Calculated properties

PET-OMat-S+D3(BJ) (machine-learned potential) run on WMoS2Te2 [P3m1, No. 156], +2.25% shear strain between [1-100] and [0001] finished: energy difference ΔE with respect to the unstrained lattice = 0.607 meV/atom, shear stress = 0.426 GPa
PBEsol run on hexagonal Na3Sb [P6_3/mmc, No. 194], +1.5% biaxial strain in the (0001) plane, other dimensions held finished: average electron effective mass = 0.06 m_e
GW (G₀W₀@PBEsol) run on Mg2SnGeO6 [R3], on the lattice of Mg2TiGeO6 finished: calculated Eg = 5.45 eV
PBEsol run on Sc2O3 [R-3], at 4 GPa finished: V/N = 11.8 Å3/atom [expt.: Sc2O3 (Ia-3) at ambient pressure: volume = 11.92 Å³/atom (diffraction)]
PBEsol run on CdZnP4 (cadmium zinc phosphide) [F222, No. 22] finished: orientationally averaged effective hole mass (harmonic average) = 0.848 m_e
PET-OMAD-S (machine-learned potential) run on epsilon-CoSi finished: polycrystalline longitudinal sound velocity = 7.503 km/s, transverse wave speed cT in a polycrystalline solid = 4.183 km/s, θD from elastic constants = 632.5 K [expt.: Debye temperature = 625 K (B20, from elastic constants)]
PET-OMat-S+D3(BJ) (machine-learned potential) run on LuTlPI [R3m, No. 160] finished: lowest Γ-point phonon frequency excluding acoustic modes (imaginary reported as negative) = 52.43 1/cm
Stillinger-Weber (force field) run on HgZnTe2 (mercury zinc telluride) [R3m, No. 160], +1% biaxial strain in the (0001) plane finished: energy difference ΔE with respect to the unstrained lattice = 1.660 meV/atom, ⟨σ∥⟩ (tension positive) = 0.852 GPa
SevenNet-l3i5 (machine-learned potential) run on EuPd2PAs [P4mm] finished: GH = 32.03 GPa, VRH-averaged elastic modulus E = 87.19 GPa, second-order elastic constant C11 = 159.4 GPa, second-order elastic constant C12 = 74.98 GPa, second-order elastic constant C13 = 81.57 GPa, second-order elastic constant C33 = 147.1 GPa
PBE run on B2AsSb [P3m1] finished: calculated Eg = 0.62 eV
PBEsol run on La3Sc3Tl2C2 (lanthanum scandium thallium carbide) [P-4m2, No. 115] finished: lattice parameter along the a axis = 4.803 Å, unit cell dimension c = 9.817 Å, D_calc = 7.218 g/cc, average distance from each atom to its closest neighbor = 2.555 Å, minimum first-shell coordination distance d_min of Tl = 3.238 Å, maximum distance from Tl to its first-shell neighbors = 3.640 Å
PBE run on Mg2CdZnO4 [Cm] finished: E_form = -1.89 eV atom⁻¹
PET-OMat-S (machine-learned potential) run on FeNiGe2 (iron nickel germanide) [Pmc2_1, No. 26], -0.75% biaxial strain in the (001) plane finished: V/N = 13.3 Å3/atom
r2SCAN run on LiF (lithium fluoride), -1% uniaxial strain along [001] finished: energy difference ΔE with respect to the unstrained lattice = 0.308 meV/atom, uniaxial normal stress (compression negative) = -1.292 GPa
LDA run on ferroelectric LiTaO3 [R3c] finished: V/N = 10.2 Å3/atom [expt.: volume = 10.57 Å³/atom (293 K, diffraction)]
PET-MAD-S 1.6 (machine-learned potential) run on NaTaO3 (sodium tantalum oxide) [R3c, No. 161] finished: V/N = 11.8 Å3/atom [expt.: NaTaO3 (Pnma): volume = 11.74 Å³/atom (diffraction)]
PBE run on Hf3ZrO8 (hafnium zirconium oxide) [P-4m2, No. 115], -3% biaxial strain in the (001) plane finished: energy difference ΔE with respect to the unstrained lattice = 38.07 meV/atom, ⟨σ∥⟩ (tension positive) = -18.39 GPa
PBEsol run on NbWTi2O8 (niobium tungsten titanium oxide) [Pm, No. 6], +1.2% biaxial strain in the (100) plane finished: maximum distance from O to its first-shell neighbors = 2.075 Å, perpendicular strain ε⊥ along the (100) normal = -1.540 %
r2SCAN run on ScGaN2 (scandium gallium nitride) [P4/mmm, No. 123], on the lattice of ScInN2 (remark: doubtful) finished: DOS near EF (about ±0.2 eV) = 0.051 states/eV per atom
r2SCAN run on LiAg2Al intermetallic [P4/mmm, No. 123], P4/mmm order with 33% unlike pairs finished: calculated Eg = 0.00 eV
r2SCAN+rVV10 run on WMo3SeTe7 [P3m1, No. 156], +1.5% biaxial strain in the (0001) plane, other dimensions held finished: orientationally averaged effective hole mass (harmonic average) = 1.144 m_e, energy difference ΔE with respect to the unstrained lattice = 5.804 meV/atom, ⟨σ∥⟩ (tension positive) = 2.411 GPa
LDA run on SnSi3O8 [P3m1] finished: orientationally averaged effective hole mass (harmonic average) = 2.131 m_e
mBJ run on ZrSi2O6 [C222, No. 21] finished: calculated min. direct gap = 6.609 eV
PBE run on TiNbCo4 intermetallic [F-43m, No. 216], +1.5% biaxial strain in the (001) plane finished: D_calc = 8.222 g/cc, average distance from each atom to its closest neighbor = 2.486 Å, minimum first-shell coordination distance d_min of Nb = 2.754 Å, maximum distance from Nb to its first-shell neighbors = 2.913 Å, perpendicular strain ε⊥ along the (001) normal = -1.290 %
PBEsol run on Ru2RhCo [Pmm2], +2% biaxial strain in the (001) plane finished: V/N = 13.0 Å3/atom
PET-OMAD-S (machine-learned potential) run on PtCu5 intermetallic [Cmmm, No. 65], +2% uniaxial strain along [001] finished: V/N = 12.0 Å3/atom
r2SCAN run on Co [Fm-3m] finished: B0 = 217 GPa [expt.: bulk modulus = 182 GPa (300 K)]
SevenNet-0 (machine-learned potential) run on TaNbV2O10 (tantalum niobium vanadium oxide) [P4, No. 75] finished: V/N = 14.0 Å3/atom
PET-OMat-S (machine-learned potential) run on CoNi4Si10 [Immm] finished: GH = 44.82 GPa, VRH-averaged elastic modulus E = 121.8 GPa
SevenNet-0 (machine-learned potential) run on Zr3NbC4 (zirconium niobium carbide) [R-3m, No. 166], -1.2% uniaxial strain along [1-100] finished: V/N = 12.6 Å3/atom
PET-OMAD-S (machine-learned potential) run on CuO (copper oxide) [P4_2/mmc, No. 131], -0.75% biaxial strain in the (001) plane finished: lowest Γ-point phonon frequency excluding acoustic modes (imaginary reported as negative) = 162.0 1/cm
PBE+U run on Cd4MnO5 (cadmium manganese oxide) [C2/m, No. 12] finished: lattice parameter along the a axis = 14.60 Å, lattice parameter b = 3.338 Å, unit cell dimension c = 11.10 Å, conventional-cell β = 102.1 deg